DFT results

| compound | space group | system | measured | method | remark | result |
|---|---|---|---|---|---|---|
| cubic Cs₂VF₆ (cesium vanadium fluoride) | Fm3̄m | Cr dopant on a vanadium site, 1 in 4 | - | r2SCAN | doubtful: the run may have ended in a false, metastable or unconverged electronic or spin state | substitution energy 0.59 eV |
| Cd5SSeTe3 | R3m | (11-20) surface, 6.7 Å film | - | HSE06 | - | calculated smallest direct gap 2.284 eV |
| SrCuP | P-6m2 | - | - | PBEsol | - | bulk modulus 75 GPa |
| Fr2PtH2 | I4/mmm | (100) surface, 4.4 Å film | - | HISS | - | calculated band gap 1.88 eV |
| In5AlNP5 | Cm | neutral P vacancy (site 3 of 5), 24-atom cell, from the pure elements | - | PBEsol | doubtful: it relaxed to a cell whose proportions differ from the given one's by over 8% | formation energy 2.30 eV |
| AgBC4N4 | P-43m | Ga substituting for N, 1 in 16 | - | PBEsol+D3(BJ) | doubtful | calculated widest gap near the Fermi level 1.850 eV |
| hexagonal Sc₂GeN | P6₃/mmc | - | - | PBEsol | - | elastic constant C33 256.6 GPa; elastic constant C44 94.42 GPa; Poisson's ratio (Hill average) 0.220; longitudinal speed of sound in a polycrystal 7.158 km/s; transverse speed of sound in a polycrystal 4.291 km/s; elastic Debye temperature 573.3 K |
| monoclinic Cu₂SiS₃ | - | - | band gap = 2.56 eV (powder) | HSE06 | - | calculated widest gap near the Fermi level 2.460 eV; calculated gap between filled and empty levels 2.460 eV |
| hexagonal Si₃C (112̄0) | P6̄m2 | 8.5 Å film | - | r2SCAN | - | electron affinity 4.69 eV |
| tetragonal LaRh₄Ge₂ (lanthanum rhodium germanide) | P4₂/mnm | (100) slab, 11.6 Å film | - | r2SCAN | - | work function 4.49 eV |
| ScGe3 | Cmcm | neutral Ge vacancy (site 3 of 3), 32-atom cell, Sc-rich | - | HSE06 | doubtful: it includes the strain energy of another functional's geometry | formation energy 0.79 eV |
| orthorhombic Zr-Ti-Rh compound Zr₂TiRh₃ (001) | Immm | 7.3 Å film | - | r2SCAN | - | surface energy 1.64 J/m2 |
| monoclinic Mg-La-Ga compound Mg₂La₃Ga₉ | C2/m | neutral Ga-site vacancy (12-fold site), 28-atom cell | - | HSE06 | - | density of states within about 0.4 eV of the Fermi level 0.342 states/eV per atom |
| monoclinic CaAg₂IrF₈ (calcium silver iridium fluoride) | P2/m | neutral H in an interstitial position, 36-atom cell, from the pure elements | - | r2SCAN+D3(BJ)-ATM | doubtful: it includes the strain energy of another functional's geometry | formation energy 1.49 eV |
| cubic Sr₂UNiO₆ (strontium uranium nickel oxide) | Fm3̄m | - | - | r2SCAN | - | largest spin moment on one atom 1.591 μB; Poisson's ratio (Hill average) 0.321; longitudinal speed of sound in a polycrystal 5.481 km/s; transverse speed of sound in a polycrystal 2.812 km/s; elastic Debye temperature 392.6 K |
| orthorhombic Ti₃Fe₅RuSi₃ (titanium iron ruthenium silicide) | Imm2 | - | - | r2SCAN | - | mean distance from Ru to its 8 nearest neighbours 2.504 Å |
| Hf2AsP | R-3m | (10-10) surface, 4.3 Å film | - | HSE06 | - | calculated band gap 0.00 eV |
| Y2PdAs2 | P63mc | (10-10) surface, 7.4 Å film | - | r2SCAN+D3(BJ) | - | work function 3.60 eV |
| Pb4SnS5 | C2/m | neutral Sn-on-Pb antisite (site 1 of 2), 30-atom cell, from the pure elements | - | SevenNet-0 (machine-learned potential) | doubtful: it includes the strain energy of another functional's geometry | formation energy 0.31 eV |
| orthorhombic Hf₁₂Ta₈Ga₁₁Ge (hafnium tantalum gallium germanide) | Amm2 | - | - | LDA | - | density of states within about 0.4 eV of the Fermi level 0.521 states/eV per atom |
| tetragonal Ba-Sr-Zn compound BaSr₂Zn | P4mm | - | - | r2SCAN | - | volume 44.3 Å³/atom |
| CaAu2Ge2 | I4/mmm | neutral H interstitial, 25-atom cell, from the pure elements | - | BEEF-vdW | doubtful: it includes the strain energy of another functional's geometry | formation energy 0.92 eV |
| orthorhombic Sc₄CTeS | Imma | - | - | MACE-MPA-0 (machine-learned potential) | - | formation energy -0.94 eV/atom |
| hexagonal Y-Zn-Ga compound YZnGa | P6₃mc | - | - | HSE06 | - | density of states within about 0.4 eV of the Fermi level 0.153 states/eV per atom |